compound & symmetry & system & experiment & method & calculated bandgap [eV] \\
\hline
hexagonal TaWC₂ (tantalum tungsten carbide) & P-6m2 & - & - & DFT-r2SCAN & 0.0 \\
graphite (carbon) & P6₃/mmc & biaxially strained by -1.2% in the (0001) plane & unstrained C (graphite, P63/mmc): band gap = 0.0 eV (0 K) & DFT-HSE06 & 0.0 \\
tetragonal HfZrW₂N₄ (hafnium zirconium tungsten nitride) & I-4m2 & - & - & DFT-PBE & 0.0 \\
antifluorite lithium selenide & - & - & - & DFT-r2SCAN & 3.5 \\
orthorhombic InAl₂P₃ (indium aluminum phosphide) & Imm2 & - & - & SCAN & 1.8 \\
B2PN & P-4m2 & - & - & HSE03 & 1.1 \\
rock-salt magnesium sulfide & - & - & - & rSCAN & 3.5 \\
antifluorite lithium telluride & - & - & - & DFT (LDA) & 2.3 \\
tetragonal potassium tetrafluoropalladate(II) & P4/mmm & - & - & DFT-PBE & 1.3 \\
α-molybdenum diboride & P6/mmm & pressure: 8 GPa & MoB2 (hexagonal, P6/mmm) at ambient pressure: band gap = 0 eV (metallic, no gap) & DFT-PBE & 0.0 \\
c-boron arsenide & - & - & band gap = 1.82 eV (zincblende) & GLLB-SC & 1.7 \\
C15 ZrMo2 & Fd-3m & -1.2% biaxial strain in the (001) plane & unstrained ZrMo2 (Laves, Fd-3m): band gap = 0 eV (a metal, no gap) & RPBE & 0.0 \\
SrCd2As2 & P-3m1 & - & - & DFT-PBE & 0.3 \\
hexagonal BaAuSb (barium gold antimonide) & P6₃/mmc & - & - & DFT-HSE06 & 0.0 \\
rock-salt CaS & Fm-3m & at 1 GPa & CaS (cubic, Fm-3m) at ambient pressure: band gap = 4.52 eV (single crystal, indirect, optical absorption) & GW (G0W0 from PBE) & 4.1 \\
galena (lead sulfide) & - & - & band gap = 0.42 eV (300 K) & WC & 0.2 \\
B1 barium telluride & - & biaxially strained by +1% in the (001) plane & - & revPBE & 1.5 \\
YSi2 & R-3m & - & YSi2 (phase not stated): band gap = 0 eV (metallic, no gap) & DFT-PBEsol & 0.0 \\
hexagonal boron nitride & P-6m2 & - & optical gap = 6.04 eV (deep-UV cryogenic micro-photoluminescence of the exciton) & DFT-r2SCAN & 4.9 \\
tetragonal Sr₂ZnN₂ (strontium zinc nitride) & I4/mmm & - & - & DFT-r2SCAN & 1.1 \\
LiCo2Ge & Fm-3m & - & - & DFT (LDA) & 0.0 \\
cubic Pt-Mg compound PtMg & P2₁3 & - & - & DFT-PBE & 0.0 \\
hexagonal Na-Hg compound NaHg₂ & P6/mmm & - & band gap = 0 eV (hexagonal, a metal, no gap) & WC & 0.0 \\
rutile SnO2 & P42/mnm & +3% biaxial strain in the (001) plane, other dimensions held & unstrained SnO2 (P42/mnm): band gap = 3.5 eV (approximate) & DFT-PBE & 0.5 \\